First-principles data

crystal  space group  case  measured  functional  remark  result
Hg₃Mg₃ZnSe₇  R3  -  -  SOGGA  doubtful: it includes the strain energy of another functional's geometry  energy of mixing from Hg3Zn4Se7 and Hg3Mg4Se7 in the R3 structure 1.692 meV/atom
HfTi₂GeC₄  P3m1  -  -  DFT (PBEsol)  -  volume 13.3 Å³/atom
Hf2VAu  P4/mmm  -  -  DFT (PBEsol)  -  energy of formation -0.24 eV/atom
HgZn2SeTe2  Imm2  +1% uniaxial strain along [010]  -  PET-MAD-S 1.6+D3(BJ) (machine-learned potential)  -  volume 28.3 Å³/atom
Co₂SnGe₂  P-3m1  -  -  r2SCAN meta-GGA  -  density of states within about 0.2 eV of the Fermi level 0.500 states/eV per atom; Drude plasma energy (mean over directions) 2.779 eV; Drude plasma energy (in the basal plane) 2.701 eV; Drude plasma energy (along c) 2.930 eV; resistivity times mean free path, ρλ (mean over directions) 20.88 10⁻¹⁶ Ω m²; resistivity times mean free path, ρλ (in the basal plane) 29.37 10⁻¹⁶ Ω m²
ZrTa2Mo6  P-31m  -  -  r2SCAN meta-GGA  -  energy of formation -0.05 eV/atom
LiNbTe₂  P6₃/mmc  -  -  HSE06 hybrid DFT  without LO-TO splitting  top optical phonon 343 cm-1
Sr₂GeO₄ (strontium orthogermanate)  I4/mmm  +1.5% (001) biaxial strain  -  DFT (PBEsol)  -  theoretical band gap 2.67 eV
Sc₂Te  I4/mmm  -  -  HISS  -  density of states within about 0.2 eV of the Fermi level 0.740 states/eV per atom; shear modulus (Hill average) 31.26 GPa; Young's modulus (Hill average) 82.83 GPa; elastic constant C11 106.3 GPa; elastic constant C12 82.63 GPa; elastic constant C13 48.04 GPa
ordered Hg₀.₁₂₅Zn₀.₈₇₅S₀.₈₇₅Se₀.₁₂₅  P3m1  -  -  r2SCAN meta-GGA  -  lowest optical phonon at the zone centre (negative if imaginary) 18.72 cm⁻¹
TiNi₄Al₅  P4/mmm  keeping the CoNi₄Al₅ lattice  -  HSE06 hybrid DFT  -  theoretical band gap 0.00 eV
In₃BN₃P  P3m1  -  -  MACE-MPA-0 (machine-learned potential)  -  volume 15.5 Å³/atom
Nb₄Ni  Fmmm  -  -  r2SCAN+rVV10  -  volume 16.3 Å³/atom
WZ indium phosphide  -  +4.5% [11-20]/[0001] shear strain  unstrained InP (zinc blende (B3), F-43m): highest zone-centre phonon 306.9 cm⁻¹ (confocal micro-Raman)  vdW-DF-cx  without LO-TO splitting  top optical phonon 323 cm-1
LaGe₅  Immm  +0.75% (100) biaxial strain  -  r2SCAN meta-GGA  without LO-TO splitting  top optical phonon 217 cm-1
IrWO₅  Amm2  -  -  DFT (PBEsol)  without LO-TO splitting  top optical phonon 943 cm-1